Simulation summary

1. Cu in Fm-3m: revTPSS volume 11.3 Å³/atom [lab value: volume 11.81 Å³/atom (diffraction)]
2. Se in P3_121, -1% isotropic strain within the (0001) plane: r²SCAN+D3(BJ) (remark: doubtful: it relaxed to a cell whose proportions differ from the given one's by over 8%) volume 26.4 Å³/atom [lab value: unstrained Se (P3121): volume 27.26 Å³/atom (diffraction)]
3. MgCd2Hg3Te6 in P3m1: SevenNet-l3i5 (machine-learned potential) volume 36.5 Å³/atom
4. NaSr2SiCl in P4mm: r2SCAN volume 43.4 Å³/atom
5. La4O4SSe in P2/m, +2.4% biaxial strain in the (001) plane: PBE volume 21.2 Å³/atom
6. calcite-type FeBO3 in R-3c, spin polarization neglected: LDA volume 7.5 Å³/atom [lab value: FeBO3 (R-3c): volume 8.95 Å³/atom (diffraction)]
7. Ta2Nb3N5 in P-6m2, +2.4% biaxial strain in the (0001) plane: SevenNet-l3i5 (machine-learned potential) volume 11.5 Å³/atom
8. Pb2ZrSnO6 in Amm2: MACE-MPA-0 (machine-learned potential) volume 14.7 Å³/atom
9. Ti2Au3In3 in Amm2: MACE-MPA-0 (machine-learned potential) volume 18.9 Å³/atom
10. matlockite (PbFCl): PBE volume 21.1 Å³/atom [lab value: volume 20.40 Å³/atom (diffraction)]
11. VHfCN in R3m: CHGNet 0.3.0 (machine-learned potential) volume 10.5 Å³/atom
12. RuVO4 in P2_1/c, +2% isotropic strain within the (001) plane: PET-OMAD-S (machine-learned potential) volume 9.3 Å³/atom
13. GaSnO2 in R-3m, under 7.5 GPa: SevenNet-l3i5 (machine-learned potential) volume 12.8 Å³/atom
14. PtPdSe4 in P2_1/c, +1% isotropic strain within the (001) plane: rev-vdW-DF2 volume 22.1 Å³/atom
15. zinc-blende ZnS in F-43m: MACE-MPA-0+D3(BJ) (machine-learned potential) volume 19.5 Å³/atom [lab value: volume 19.84 Å³/atom (diffraction)]
16. NaPF6 in R-3: SevenNet-0 (machine-learned potential) volume 13.7 Å³/atom [lab value: NaPF6 (Fm-3m): volume 13.79 Å³/atom (diffraction)]